DFT results

Sc2AlGaN4 [C2/m], -1.2% biaxial strain in the (001) plane by BLYP -> average volume per atom 11 Å³/atom
diamond (C), ε_biax = -1.5% in the (110) plane by PET-OMat-S+D3(BJ) (machine-learned potential) -> average volume per atom 5 Å³/atom [lab value: unstrained C (Fd-3m): volume = 5.67 Å³/atom (323 K, diffraction)]
ordered Sc2Se2.5S0.5 [#6] by DFT (PBEsol) -> average volume per atom 23 Å³/atom
LaPtI [P-3m1], +1.5% biaxial strain in the (0001) plane by HSE06+D3 -> average volume per atom 33 Å³/atom
cadmium indium oxide (Cd2In2O5) [#160] by HSE06 hybrid DFT -> average volume per atom 15 Å³/atom
Hg2SeS [P-4m2] by r2SCAN meta-GGA -> average volume per atom 28 Å³/atom
ordered CaSe0.5Te0.5 [#166] by DFT-LDA -> average volume per atom 27 Å³/atom
CdGeN2 [#119] by DFT-LDA -> average volume per atom 19 Å³/atom
K2LiBi [Cmcm] by DFT (PBEsol) -> average volume per atom 36 Å³/atom
silver zinc indium telluride (AgZnInTe3) [#1] by HISS -> average volume per atom 32 Å³/atom
β-MoB2 [R-3m], at 10 GPa by r2SCAN meta-GGA -> average volume per atom 9 Å³/atom [lab value: MoB2 (P6/mmm) at ambient pressure: volume = 8.14 Å³/atom (diffraction)]
Ca4AsTe2Cl [#139] by vdW-DF -> average volume per atom 32 Å³/atom
HfZrMoRh intermetallic [#216] by r2SCAN+rVV10 -> average volume per atom 17 Å³/atom
yttrium scandium tungsten oxide (YSc5WO12) [#1], ε_biax = +1% in the (001) plane by PET-OMAD-S (machine-learned potential) -> average volume per atom 12 Å³/atom
Ta2Ti5 intermetallic [#139] by r2SCAN+D3(BJ)-ATM -> average volume per atom 17 Å³/atom
In5GaAs4Sb2 [#21] by r2SCAN meta-GGA -> average volume per atom 30 Å³/atom
hafnium zirconium titanium arsenide (HfZrTi2As2) [#107], pressurized to 10 GPa by DFT-LDA -> average volume per atom 16 Å³/atom
gold silver fluoride (AuAgF6) [#148] by WC (remark: doubtful: it relaxed to a cell whose proportions differ from the given one's by over 8%) -> average volume per atom 14 Å³/atom
Ti5S2Se6Te2 [#156] by DFT-LDA -> average volume per atom 21 Å³/atom
magnesium gallium nitride (Mg6Ga2N) [#225] by DFT-LDA -> average volume per atom 17 Å³/atom
CuHgAl4 intermetallic [#123] by DFT (PBEsol) -> average volume per atom 18 Å³/atom
palladium boride (PdB) [#141] by PET-MAD-S 1.6 (machine-learned potential) -> average volume per atom 10 Å³/atom
magnesium silicide (Mg2Si) [#225], ε_biax = +1.5% in the (110) plane by B3LYP -> average volume per atom 22 Å³/atom [lab value: unstrained Mg2Si (Fm-3m): volume = 21.34 Å³/atom (diffraction)]
CsRbAs2F8 [#5] by SevenNet-l3i5+D3(BJ) (machine-learned potential) -> average volume per atom 20 Å³/atom
BaMgPd2Cd2 intermetallic [#164] by r2SCAN meta-GGA -> average volume per atom 24 Å³/atom
TiTaNbRh [F-43m] by r2SCAN meta-GGA -> average volume per atom 16 Å³/atom
WTaGeSi3 [#8] by SOGGA11 -> average volume per atom 15 Å³/atom
hcp Au [P63/mmc] by EAM (force field) -> average volume per atom 17 Å³/atom [lab value: volume = 17.77 Å³/atom (diffraction)]
indium gallium aluminum arsenide (In2GaAlAs4) [#8] by SOGGA11 -> average volume per atom 26 Å³/atom
CaZn2H3O3F3 [#8] by SevenNet-0+D3(BJ) (machine-learned potential) -> average volume per atom 11 Å³/atom
HgZn3Te4 [Cm] by WC -> average volume per atom 29 Å³/atom
SiGe4C [P3m1], at 4.5 GPa by vdW-DF3-opt2 -> average volume per atom 18 Å³/atom